Calculated properties

Task: estimate the PBE+U result for EuSnGe2P3 (Pmc21).
Answer: V/N 23.8 Å3/atom

Task: estimate the r2SCAN result for hexagonal WN (#187) (+1.2% biaxial strain in the (0001) plane).
Answer: V/N 10.4 Å3/atom
Experiment gives unstrained WN (P-6m2) a volume of 10.23 Å³/atom (diffraction).

Task: estimate the r2SCAN result for BiOBr (Pnma).
Answer: effective mass of electrons 0.59 m0

Task: estimate the PBE result for CoFe (#166) (started as CuPt type).
Answer: V/N 11.3 Å3/atom
Experiment gives CoFe (Pm-3m) a volume of 11.66 Å³/atom (diffraction).